Experiment gives FePt3 (Pm-3m) a volume of 14.42 Å³/atom (diffraction). Calculations on L12 FePt$_3$ with r2SCAN yield a volume of 14.7 Å³/atom.
In the lab, Si2ON2 (Cmc21) shows a volume of 11.76 Å³/atom (diffraction). With r2SCAN, we obtain for Si2ON2 (space group Cmc21) a volume of 11.8 Å³/atom.
As measured, K2AgVS4 (Fddd) has a volume of 26.18 Å³/atom (diffraction). With PBE+D3, we obtain for potassium silver vanadium sulfide (K$_2$AgVS$_4$) (space group Fddd, orthorhombic) a volume of 24.9 Å³/atom.
In experiments on SrSn2Se4 (Fdd2), the volume is 28.99 Å³/atom (293 K, diffraction). With HSE06, we obtain for strontium tin selenide (SrSn$_2$Se$_4$) (space group Fdd2, orthorhombic) (remark: it relaxed far from the starting structure) a volume of 31.5 Å³/atom.
In experiments on UO3 (Pm-3m), the volume is 18.06 Å³/atom (diffraction). With r2SCAN0, we obtain for β-uranic oxide a volume of 15.2 Å³/atom.
Experiment gives As (R-3m) a volume of 21.52 Å³/atom (299 K, diffraction). With revPBE, we obtain for gray As (space group R-3m) (remark: it relaxed far from the starting structure) a volume of 46.3 Å³/atom.
With SCAN, we obtain for barium lanthanum indium selenide (BaLa$_2$In$_2$Se$_7$) (space group Pbam, orthorhombic) a volume of 28.0 Å³/atom.
As measured, CsB3O5 (P212121) has a volume of 13.35 Å³/atom (diffraction). Calculations on caesium triborate (CsB$_3$O$_5$) (space group P2$_1$2$_1$2$_1$, orthorhombic) with r2SCAN yield a volume of 13.7 Å³/atom.
In experiments on Ba4Ga4SnSe12 (P-421c), the volume is 28.69 Å³/atom (153 K, diffraction). With r2SCAN+D3, we obtain for barium gallium tin selenide (Ba$_4$Ga$_4$SnSe$_{12}$) (space group P-42$_1$c, tetragonal) a volume of 28.9 Å³/atom.
In experiments on CaMgSi2O6 (C2/c), the volume is 10.98 Å³/atom (diffraction). Calculations on diopside (calcium magnesium disilicate) (space group C2/c, monoclinic) with HSE06 yield a volume of 11.1 Å³/atom.
Calculations on 1T-zirconium disulphide with r2SCAN+rVV10 yield a volume of 22.8 Å³/atom.
In the lab, MnB (Pnma) shows a volume of 8.58 Å³/atom (diffraction). Calculations on FeB-type manganese monoboride (space group Pnma, orthorhombic) with AM05 yield a volume of 8.0 Å³/atom.
In the lab, Y2O3 (Ia-3) shows a volume of 14.87 Å³/atom (diffraction). With r2SCANh, we obtain for C-type yttrium sesquioxide a volume of 14.9 Å³/atom.
In the lab, CsSnI3 (Pnma) shows a volume of 43.59 Å³/atom (300 K, diffraction). Calculations on caesium tin iodide (CsSnI$_3$) (space group Pnma, orthorhombic) with vdW-DF2 (remark: it relaxed far from the starting structure) yield a volume of 50.8 Å³/atom.
With r2SCAN, we obtain for Li$_2$PbGeS$_4$ (space group I-42m, tetragonal) a volume of 20.9 Å³/atom.
Calculations on rhombohedral tetraboron carbide with PET-OMat (a learned potential that was trained on PBE), at its own relaxed structure and not DFT's yield a volume of 7.4 Å³/atom.
When CeRh3 (Pm-3m) is measured, the volume is 16.28 Å³/atom (diffraction). Calculations on CeRh$_3$ intermetallic (space group Pm-3m, cubic) with revPBE yield a volume of 17.0 Å³/atom.
When Na2In2GeSe6 (Cc) is measured, the volume is 28.33 Å³/atom (293 K, diffraction). Calculations on Na$_2$In$_2$GeSe$_6$ (space group Cc, monoclinic) with HSEsol yield a volume of 28.5 Å³/atom.
In the lab, HfGeO4 (I41/a) shows a volume of 10.34 Å³/atom (diffraction). With r2SCAN+rVV10, we obtain for scheelite-type hafnium germanate a volume of 10.3 Å³/atom.
With MS2, we obtain for CrB-type scandium monosilicide a volume of 18.0 Å³/atom.
Experimentally, SrIn2O4 (Pnma) has a volume of 13.10 Å³/atom (diffraction). Calculations on calcium ferrite-type strontium indium oxide with B3LYP yield a volume of 13.7 Å³/atom.
With PBE0, we obtain for rhombohedral cesium tribromogermanate (space group R3m, rhombohedral) a volume of 38.5 Å³/atom.
Experimentally, Mo2N (I41/amd) has a volume of 11.76 Å³/atom (diffraction). Calculations on dimolybdenum nitride (Mo$_2$N) (space group I4$_1$/amd, tetragonal) with rev-vdW-DF2 yield a volume of 12.0 Å³/atom.
Experimentally, YCl3 (C2/m) has a volume of 31.05 Å³/atom (diffraction). Calculations on YCl3 (space group C2/m) with vdW-DF-cx yield a volume of 30.8 Å³/atom.
In the lab, LaMg (Pm-3m) shows a volume of 31.29 Å³/atom (diffraction). With PBE+D3, we obtain for B2 LaMg (space group Pm-3m, cubic) a volume of 29.7 Å³/atom.
In experiments on Mg4Ta2O9 (P-3c1), the volume is 10.82 Å³/atom (diffraction). With PBE+D3, we obtain for corundum-type Mg$_4$Ta$_2$O$_9$ a volume of 10.8 Å³/atom.
Experimentally, Na2ZnGe2S6 (Cc) has a volume of 22.68 Å³/atom (293 K, diffraction). With HSE06+D3, we obtain for Na$_2$ZnGe$_2$S$_6$ (space group Cc, monoclinic) a volume of 21.9 Å³/atom.
In experiments on NiTiO3 (R-3), the volume is 10.11 Å³/atom (diffraction). Calculations on ilmenite-type nickel titanium trioxide with r2SCAN+D3 yield a volume of 9.9 Å³/atom.
With HSEsol, we obtain for cubic perovskite thallium manganese trichloride a volume of 24.4 Å³/atom.
Measurements on K2Au2SnS4 (P-1) find a volume of 26.85 Å³/atom (diffraction). With PBEsol, we obtain for potassium gold tin sulfide (K$_2$Au$_2$SnS$_4$) (space group P-1, triclinic) a volume of 26.6 Å³/atom.
As measured, Cr3Si (Pm-3n) has a volume of 11.81 Å³/atom (diffraction). Calculations on trichromium silicide (Cr$_3$Si) (space group Pm-3n, cubic) with LDA yield a volume of 10.8 Å³/atom.
As measured, CdS (F-43m) has a volume of 24.81 Å³/atom (diffraction). Calculations on hawleyite (cadmium monosulfide) with rev-vdW-DF2 yield a volume of 25.4 Å³/atom.